{"compound": "hexagonal WC", "space_group": "P-6m2", "system": "on the lattice of WN", "method": "DFT (PBEsol)", "elastic constant C33 [GPa]": 979.7, "elastic constant C44 [GPa]": 341.1, "Poisson's ratio (Hill average)": 0.213, "longitudinal speed of sound in a polycrystal [km/s]": 7.341, "transverse speed of sound in a polycrystal [km/s]": 4.433, "elastic Debye temperature [K]": 675.8, "experiment": "unstrained WC (P-6m2): C33 = 972 GPa (single crystal, ultrasonic pulse-echo), C44 = 328 GPa (single crystal, ultrasonic pulse-echo), Poisson's ratio = 0.21 (ceramic), longitudinal speed of sound = 6655 m/s, transverse speed of sound = 4.4 km/s (ceramic, 98.5% dense, sound velocity measurement); unstrained WC (hexagonal, P-6m2): Debye temperature = 493 K (calorimetric, computed per mole of metal atoms only, low-temperature specific heat)"}
{"compound": "Fe2P-type BaI₂", "method": "r2SCAN meta-GGA", "elastic constant C33 [GPa]": 31.06, "elastic constant C44 [GPa]": 13.17}